First-principles data

Ba2FeWO6 [I4/mmm], temperature: 300
functional: r2SCAN+U
remark: without scattering by spins
phonon thermal conductivity κ_ph in the direction where it is highest, from the Boltzmann equation with r2SCAN+U at 300 K: 5.27 W/m·K
r2SCAN+U BTE mean phonon thermal conductivity at 300 K neglecting phonon-isotope scattering: 4.75 W/m·K
BTE-calculated LTC along the a axis at 300 K using r2SCAN+U: 4.46 W/m·K
lattice thermal conductivity along the b axis at 300 K (BTE, r2SCAN+U): 4.46 W/m·K
r²SCAN+U Boltzmann transport lattice thermal conductivity κ_lat along [001] at 300 K: 5.27 W/m·K

Li2 O1 [I4_1/amd, #141]
functional: DFT-r2SCAN
crystallographic density D_x: 1.54 g/cm³
E_compound − E_competing phases: 102 meV atom⁻¹
atomization energy per atom: 3.87 eV per atom
experiment: Li2 O1 (Fm-3m): density = 2013 kg/m³ (298 K), cohesive energy = 4.033 eV per atom

TiS3 [P21/m]
functional: rev-vdW-DF2
crystallographic density D_x: 3.25 g/cm³
E_compound − E_competing phases: -40 meV atom⁻¹
experiment: density = 3.25 g/cm³ (x-ray)

Al3 Cs3 Si20 [Pm-3n, #223]
functional: DFT-r2SCAN
net spin moment: 0.0 Bohr magnetons per atom

YGaAlSi [Cmcm]
functional: DFT-r2SCAN
atomic volume: 19 Å³ per atom

In2 Mg1 N22 P12 [C2/m, #12]
functional: DFT-HSE06
net spin moment: 0.0 Bohr magnetons per atom

In1 Na1 Se2 [R-3m, #166]
functional: r2SCAN+rVV10
lowest Γ-point optical vibrational wavenumber: 99 cm-1
highest optical phonon frequency for q → 0 including the nonanalytic term: 229 cm-1

Mn2 O7 Sb2 [P3_1, #144]
functional: r2SCAN+U
crystallographic density D_x: 5.86 g/cm³
E_compound − E_competing phases: 19 meV atom⁻¹

Fe5 Ge6 Te6 [P-3m1, #164], j: 1.15, double counting: fixed, bands: r2scan, kelvin: 600
functional: r2SCAN+DMFT at 600 K with J = 1.15 eV and a fixed double counting, paramagnetic, with an assumed rate for phonons
DMFT-calculated dc resistivity in the PM phase at 600 K: 354 uOhm cm
thermopower S (DMFT, PM phase, 600 K): 17 μV/K

C1 Cr2 Pr1 Si2 [P4/mmm, #123], (001)-oriented surface
functional: DFT-r2SCAN
surface formation energy: 1.6 J m⁻²

Sr3PtAs2 [R-3c], temperature: 600, bands: hse06, carriers: electrons, doping: 19
functional: r2SCAN's bands fitted to HSE06's (with spin-orbit coupling)
SOC-included HSE06 gap of the input bands: 1.69 eV

VWMo [P3m1], (21-30) surface
functional: DFT-r2SCAN
surface formation energy: 3.4 J m⁻²

In8 N14 Sn3 Zn3 [P2_1, #4]
functional: r2SCAN+rVV10
ΔE_f: -0.1 eV per atom

Co2 Cs2 Pt1 Te6 [P2_1/c, #14]
functional: DFT-PBEsol
crystallographic density D_x: 6.56 g/cm³
E_compound − E_competing phases: 48 meV atom⁻¹

La1 Nb3 O6 [P-62m, #189]
functional: DFT-r2SCAN
atomic volume: 14 Å³ per atom

B1 F4 N1 O1 [P2_12_12_1, #19], (001)-oriented surface
functional: r2SCAN+D3
valence band maximum below the vacuum level: 9.6 eV

Ba1 O2 Zn1 [P3_121, #152]
functional: DFT-r2SCAN
atomic volume: 17 Å³ per atom
experiment: volume = 17.00 Å³/atom (diffraction)

scheelite-type BaWO4 [I4_1/a, #88]
functional: r2SCANh
net spin moment: 0.0 Bohr magnetons per atom

(NO2)NbF6 [Cmmm]
functional: DFT-HSE06
computed direct band gap: 6.11 eV

K1 Te4 Y1 [P4/nbm, #125]
functional: DFT-HSE06
computed bandgap: 0.7 eV

Ag1 Au1 Hg1 [P3m1, #156]
functional: r2SCAN+rVV10
atomic volume: 19 Å³ per atom

Cs5SnBi2P [Pnma]
functional: r2SCAN+rVV10
crystallographic density D_x: 5.03 g/cm³
E_compound − E_competing phases: 26 meV atom⁻¹
atomization energy per atom: 2.30 eV per atom

MnFe8Rh3 [Pmmm], (111) surface
functional: DFT-r2SCAN
surface formation energy: 2.4 J m⁻²

Cu1 Ga2 P1 S2 [I-4m2, #119], temperature: 300
functional: Boltzmann equation in PET-MAD, on a structure that the potential relaxed and DFT didn't
average lattice thermal conductivity at 300 K from the Boltzmann transport equation with a machine-learned potential: 8.71 W/m·K
phonon thermal conductivity in the direction of highest conductivity at 300 K from Boltzmann transport calculations with an ML potential: 9.79 W/m·K
lattice thermal conductivity along the least conductive direction at 300 K (BTE, machine-learned potential): 6.56 W/m·K
κ_ph anisotropy ratio (max/min, 300 K, MLFF + BTE): 1.49
mean lattice contribution to the thermal conductivity at 300 K with all elements monoisotopic (Boltzmann equation, machine-learnt potential): 8.79 W/m·K
MLIP-BTE average phonon linewidth normalized by frequency at 300 K: 2.13 %